Simulation summary

We ran PBEsol on MoNiSi in F-43m, no. 216 and found that its volume is 14.2 Å³ per atom.
When V2PBr in Amm2, no. 38 (at p = 2.5 GPa) is calculated with vdW-DF, the magnetic moment is 0.17 μB per atom.
When ordered ZnSe0.5Te0.5 in R3m, no. 160 is calculated with LDA, the volume is 24.1 Å³ per atom.
When A15-type V3Ge ((001) plane strained biaxially by -1.5%) is calculated with PET-OMAD-S (machine-learned potential), the energy relative to the unstrained cell is 5.904 meV/atom and the mean in-plane stress, positive in tension is -4.885 GPa.
When Cs4Pb3GeBr12 in Im-3m, no. 229 is calculated with MACE-MPA-0 (machine-learned potential), the shear modulus (Hill average) is 8.92 GPa, the Young's modulus (Hill average) is 23.39 GPa, the elastic constant C11 is 44.07 GPa, the elastic constant C12 is 9.02 GPa, the elastic constant C44 is 5.47 GPa and the Poisson's ratio (Hill average) is 0.312.
When GeBiSbSe4 in I-4m2, no. 119 (at p = 6 GPa) is calculated with LDA, the volume is 23.7 Å³ per atom.
In the lab, HAlO2 (Pmn21) shows a shear modulus of 145.2 GPa (single crystal, Brillouin scattering). We ran MACE-MPA-0+D3(BJ) (machine-learned potential) on HAlO2 in Pmmn, no. 59 and found that its shear modulus (Hill average) is 34.41 GPa, its Young's modulus (Hill average) is 89.55 GPa and its energy relative to the Pnma structure is 56.50 meV/atom.
When Sr2CrPbO6 in Fm-3m is calculated with r2SCAN, the magnetic moment is 0.20 μB per atom.
We ran PBEsol on Si5CGe4 in R3m, no. 160 (uniaxial [0001] strain of +2%) and found that its density of states within about 0.2 eV of the Fermi level is 0.106 states/eV per atom, its energy relative to the unstrained cell is 4.498 meV/atom and its uniaxial stress, positive in tension is 3.771 GPa.
When LiLaIn6 in P4/mmm, no. 123 is calculated with LDA (remark: doubtful: it includes the strain energy of another functional's geometry), the formation energy is -0.34 eV per atom.
Experiment gives unstrained AlCu (η, C2/m) a density of 5.31 g/cm³. We ran LDA on AlCu in P-6m2, no. 187 ((0001) plane strained biaxially by +1.6%) and found that its lattice constant a is 2.775 Å, its lattice constant c is 3.944 Å, its density is 5.715 g/cm³, its mean distance to the nearest neighbour is 2.541 Å, its shortest distance from Al to its first shell of neighbours is 2.541 Å and its longest distance from Al to its first shell of neighbours is 2.775 Å.
We ran PBEsol on Cs2HgSe2 in Pbam, no. 55 and found that its formation energy is -0.87 eV per atom.
As measured, GaAs (P63mc) has a = 3.989, c = 6.564 Å (powder). As measured, GaAs (zincblende, F-43m) has a density of 5.32 g/cm³ (300 K). We ran PBE on wurtzite GaAs in P63mc and found that its density is 5.061 g/cm³, its mean distance to the nearest neighbour is 2.486 Å, its lattice constant a is 4.052 Å, its lattice constant c is 6.676 Å and its shortest distance from Ga to another atom is 2.486 Å.
We ran EAM (force field) on Au5Ag2 in R-3m (-1.5% biaxial strain in the (0001) plane) and found that its volume is 16.7 Å³ per atom.
When Fe2Co3Ni3 in Pmmm, no. 47 (uniaxial [100] strain of +1.2%) is calculated with PBE, the longest distance from Fe to its first shell of neighbours is 2.519 Å and the mean transverse strain is -0.454 %.
When MgZn3O4 in P3m1 (+2% uniaxial strain along [0001]) is calculated with rigid-ion Morse (force field), the energy relative to the unstrained cell is 1.361 meV/atom and the uniaxial stress, positive in tension is 1.970 GPa.
We ran PBE+D4 on ordered Cd0.25Zn0.75O in I-42m, no. 121 (remark: doubtful: the gap is so narrow that the bands may be inverted) and found that its hole mass (harmonic mean over directions) is 0.206 m_e.
When Tm3Co8Sn4 in P63mc is calculated with PBE, the formation energy is -0.29 eV per atom.
When Pb2TiTaO6 in P4/mmm, no. 123 is calculated with WC, the volume is 12.8 Å³ per atom.
When In2Sb2Se3Te3 in R3m, no. 160 is calculated with PBE+D3(BJ), the volume is 28.1 Å³ per atom.
We ran PBE+D3 on Na2CO3 in C2/m (+2% uniaxial strain along [001]) and found that its hole mass (harmonic mean over directions) is 2.901 m_e, its energy relative to the unstrained cell is 0.717 meV/atom and its uniaxial stress, positive in tension is 1.005 GPa.
We ran LDA on ordered In0.5Ga1.5O3 in R-3, no. 148 (ordered R-3 structure with 12% unlike-atom pairs) (remark: doubtful: it includes the strain energy of another functional's geometry) and found that its formation energy is -2.11 eV per atom.
We ran GFN1-xTB (tight binding) on In4AsP3 in Pm and found that its volume is 26.9 Å³ per atom.
We ran MACE-MPA-0 (machine-learned potential) on MnHfSi in P6_3/mmc, no. 194 and found that its lowest optical phonon at the zone centre (negative if imaginary) is -95.82 cm⁻¹.
We ran PBEsol on ScCuZr2O6 in I-42m, no. 121 and found that its volume is 12.3 Å³ per atom.
When TiVO4 in Pc, no. 7 (shear strain of +3.38% between the [001] and [010] directions) is calculated with PET-OMat-S (machine-learned potential), the energy relative to the unstrained cell is 4.321 meV/atom and the shear stress is 4.202 GPa.
When Pb2ZrTiO6 (PZT 50/50) in R3m, no. 160 is calculated with MACE-MPA-0+D3(BJ) (machine-learned potential), the formation energy is -2.57 eV per atom.
We ran PET-OMAD-S (machine-learned potential) on ordered PtSi0.75Ge0.25 in Pm, no. 6 (remark: without LO-TO splitting) and found that its highest zone-center phonon is 401 cm⁻¹.
In the lab, BaTiO3 (Pm-3m) shows a density of 6.02 g/cm³ (cubic) and a = 4.031 Å (cubic). We ran PBE on cubic BaTiO3 in Pm-3m and found that its density is 5.959 g/cm³, its mean distance to the nearest neighbour is 2.177 Å, its lattice constant a is 4.020 Å and its mean distance from the Ba site to its 12 nearest neighbours is 2.843 Å.
When YCu2Ge2 in I4/mmm, no. 139 is calculated with SCAN, the density of states within about 0.2 eV of the Fermi level is 0.208 states/eV per atom.
When Cu2ZnTiS4 in I-42m, no. 121 is calculated with PBEsol, the calculated smallest direct gap is 0.810 eV.
We ran PBE on TiCu in P-6m2, no. 187 and found that its density of states within about 0.2 eV of the Fermi level is 1.067 states/eV per atom and its mean Fermi velocity is 2.940 10⁵ m/s.